Computed values

PBE+D3(BJ) predicts that tungsten molybdenum rhenium sulfide (W2MoReS8) (space group P-6m2) (biaxially strained by -1% in the (0001) plane) has a volume of 17.0 Å³ per atom. GGA-PBEsol predicts that SrAl2SnO6 (space group I-42m) has a volume of 10.4 Å³ per atom. MACE-MPA-0 (machine-learned potential) gives the Cu-Ga-Al compound Cu2GaAl2 (space group P3m1) (under 4 GPa) a volume of 14.4 Å³ per atom. GGA-PBE gives Ni (space group Fm-3m) a volume of 10.9 Å³ per atom. In experiments on it, the volume is 10.94 Å³/atom (293 K, diffraction). PET-OMat-S (machine-learned potential) gives tantalum niobium vanadium oxide (TaNb2VO10) (space group Amm2) (biaxially strained by -1% in the (100) plane) a volume of 16.7 Å³ per atom. GGA-PBEsol gives Ni2LuB2Si (space group I4/mmm) a volume of 12.3 Å³ per atom. non-SCC DFTB (tight binding) gives 6H-silicon carbide a volume of 10.5 Å³ per atom. In the lab, it shows a volume of 10.36 Å³/atom (6-layer polytype, diffraction). GGA-PBEsol predicts that Cs4P2S5 (space group Cm) has a volume of 35.6 Å³ per atom.